Computed values

When the neutral H interstitial in trigonal HfPt₄Se₁₀ (P3̄m1) (supercell of 45 atoms) is calculated with HISS, the density of states within about 0.4 eV of the Fermi level is 0.087 states/eV per atom. We ran DFT (PBEsol) on the (110) surface of tetragonal Nb₂Ru₃Al (P4/mmm) (slab thickness = 8.8 Å) and found that its surface energy is 2.30 J/m². We ran PBEsol+D3(BJ) on trigonal Li₃CeBi₂ (P3̄m1) and found that its net moment is 0.16 μB per atom. We ran TASK on the neutral Xe interstitial in tetragonal La₈Si₅As (I4̄) (supercell of 28 atoms) and found that its density of states within about 0.4 eV of the Fermi level is 0.605 states/eV per atom. When a neutral C vacancy defect (site 1 of 3) in rhombohedral Hf₈C₅N₃ (R3̄m) (32-atom simulation cell, with respect to the elemental phases) is calculated with DFT (PBEsol), the defect formation energy is 1.69 eV. When O-site P (5-fold site) in perovskite YTiO₃ (Pnma) (1 of 24 replaced) is calculated with DFT (r2SCAN), the substitution energy is 6.27 eV. When the (110) surface of tetragonal MgHfZrAg (P4mm) (slab thickness = 6.7 Å) is calculated with DFT (r2SCAN), the density of states within about 0.2 eV of the Fermi level is 0.980 states/eV per atom. When tetragonal U₂SbN₂ (I4/mmm) is calculated with DFT (r2SCAN), the density of states within about 0.4 eV of the Fermi level is 0.839 states/eV per atom, the spin polarisation near the Fermi level is 95.06 % and the largest spin moment on one atom is 1.608 μB. We ran DFT (r2SCAN) on a neutral Ge-on-Sc antisite (next to 3 As and 3 Te) in Sc6GeAs2Te3 (P-1) (36-atom cell) and found that its density of states within about 0.4 eV of the Fermi level is 0.351 states/eV per atom. When monoclinic Ta₂Nb₂N₅ (Cm) is calculated with MS1, the density of states within about 0.4 eV of the Fermi level is 0.200 states/eV per atom. When orthorhombic Hf₃TiO₈ (Immm) is calculated with DFT (r2SCAN), the shear modulus (Hill average) is 108.9 GPa, the Young's modulus (Hill average) is 281.6 GPa, the energy of mixing from TiO2 and HfO2 in the P42/mnm structure is 20.00 meV/atom, the Poisson's ratio (Hill average) is 0.293, the longitudinal speed of sound in a polycrystal is 6.741 km/s and the transverse speed of sound in a polycrystal is 3.646 km/s. We ran DFT (r2SCAN) on the (11-20) surface of ScSb (P63/mmc) (6.1 Å film) and found that its mean distance to the nearest neighbour is 2.823 Å, its distance between the film's outermost nuclei is 4.382 Å and its shortest distance between two atoms is 2.804 Å. When a neutral Pt vacancy defect in a sheet of AcPtI (24-atom simulation cell, with respect to the elemental phases) is calculated with MACE-MPA-0 (machine-learned potential), the defect formation energy is 1.72 eV. When cubic Cs₂NaCrF₆ (Fm3̄m) is calculated with r2SCAN+rVV10, the volume is 15.9 Å³ per atom. Experiment gives Cs2NaCrF6 (R-3m) a volume of 16.88 Å³/atom (diffraction). When tetragonal MgScIr₄Ga₂ (P4/mmm) is calculated with HISS, the density of states within about 0.4 eV of the Fermi level is 0.149 states/eV per atom. When the (101) surface of tetragonal LaSc₅Rh₄ (P4/mmm) (slab thickness = 12.6 Å) is calculated with optB88-vdW (remark: doubtful), the density of states within about 0.2 eV of the Fermi level is 0.722 states/eV per atom.